Simulation summary

| Crystal | Space group | System | observed | Functional | Result |
|---|---|---|---|---|---|
| rock-salt TiN | - | - | C44 = 163 GPa (cubic), Poisson's ratio = 0.25, longitudinal speed of sound = 9.4 km/s (Brillouin scattering), transverse speed of sound = 5.72 km/s (Brillouin scattering), Debye temperature = 636 K (B1, calorimetric, computed per mole of metal atoms only, low-temperature specific heat) | PBE | stiffness matrix element C44 165.9 GPa; isotropic Poisson ratio (VRH) 0.222; longitudinal sound speed in the polycrystalline material 9.944 km s⁻¹; polycrystalline transverse sound velocity 5.943 km s⁻¹; Debye characteristic temperature from elastic data 921.6 K |
| Pt<sub>4</sub>Bi<sub>7</sub>Sb | No. 146 | - | - | SevenNet-l3i5 (machine-learned potential) | stiffness matrix element C44 14.56 GPa |
| ZrSi<sub>3</sub>C<sub>2</sub>Ge<sub>2</sub> | No. 156 | - | - | PET-OMat-S (machine-learned potential) | stiffness matrix element C44 39.08 GPa; isotropic Poisson ratio (VRH) 0.315; longitudinal sound speed in the polycrystalline material 6.146 km s⁻¹; polycrystalline transverse sound velocity 3.192 km s⁻¹; Debye characteristic temperature from elastic data 410.9 K |
| InGaAl2Se6 | R3 | - | - | MACE-MPA-0+D3(BJ) (machine-learned potential) | stiffness matrix element C44 17.28 GPa; isotropic Poisson ratio (VRH) 0.359; longitudinal sound speed in the polycrystalline material 4.322 km s⁻¹; polycrystalline transverse sound velocity 2.025 km s⁻¹; Debye characteristic temperature from elastic data 243.2 K |
| Ga4TeSe2S | P3m1 | - | - | PET-MAD-S 1.6+D3(BJ) (machine-learned potential) | stiffness matrix element C44 8.86 GPa |
| ZnSiCl<sub>6</sub> | No. 148 | - | - | MACE-MPA-0 (machine-learned potential) | stiffness matrix element C44 8.87 GPa; isotropic Poisson ratio (VRH) 0.315; longitudinal sound speed in the polycrystalline material 3.633 km s⁻¹; polycrystalline transverse sound velocity 1.886 km s⁻¹; Debye characteristic temperature from elastic data 224.3 K |
| Sr<sub>2</sub>PH | No. 123 | - | - | PET-MAD-S 1.6 (machine-learned potential) | stiffness matrix element C44 16.03 GPa; isotropic Poisson ratio (VRH) 0.228; longitudinal sound speed in the polycrystalline material 4.793 km s⁻¹; polycrystalline transverse sound velocity 2.845 km s⁻¹; Debye characteristic temperature from elastic data 320.8 K |
| fcc Ir | - | - | C44 = 256 GPa (fcc, 298 K), Poisson's ratio = 0.26, longitudinal speed of sound = 5.38 km/s (298 K), transverse speed of sound = 3.145 km/s (298 K, quasi-isotropic), Debye temperature = 420 K (calorimetric, fit of specific heat) | LDA | stiffness matrix element C44 297.6 GPa; isotropic Poisson ratio (VRH) 0.247; longitudinal sound speed in the polycrystalline material 5.558 km s⁻¹; polycrystalline transverse sound velocity 3.219 km s⁻¹; Debye characteristic temperature from elastic data 442.8 K |
| 6H-ZnS | P63mc | started as P63mc (form 1) | - | MACE-MPA-0 (machine-learned potential) | stiffness matrix element C44 26.36 GPa |
| Ti2VCN2 | P3m1 | - | - | PET-OMAD-S (machine-learned potential) | stiffness matrix element C44 191.9 GPa; isotropic Poisson ratio (VRH) 0.249; longitudinal sound speed in the polycrystalline material 9.397 km s⁻¹; polycrystalline transverse sound velocity 5.433 km s⁻¹; Debye characteristic temperature from elastic data 858.5 K |
| Li<sub>6</sub>PtPb<sub>2</sub> | No. 189 | - | - | MACE-MPA-0 (machine-learned potential) | stiffness matrix element C44 7.29 GPa; isotropic Poisson ratio (VRH) 0.303; longitudinal sound speed in the polycrystalline material 2.725 km s⁻¹; polycrystalline transverse sound velocity 1.448 km s⁻¹; Debye characteristic temperature from elastic data 181.4 K |
| PbMgSeTe | No. 160 | - | - | PET-OMat-S (machine-learned potential) | stiffness matrix element C44 25.93 GPa; isotropic Poisson ratio (VRH) 0.280; longitudinal sound speed in the polycrystalline material 3.402 km s⁻¹; polycrystalline transverse sound velocity 1.880 km s⁻¹; Debye characteristic temperature from elastic data 205.0 K |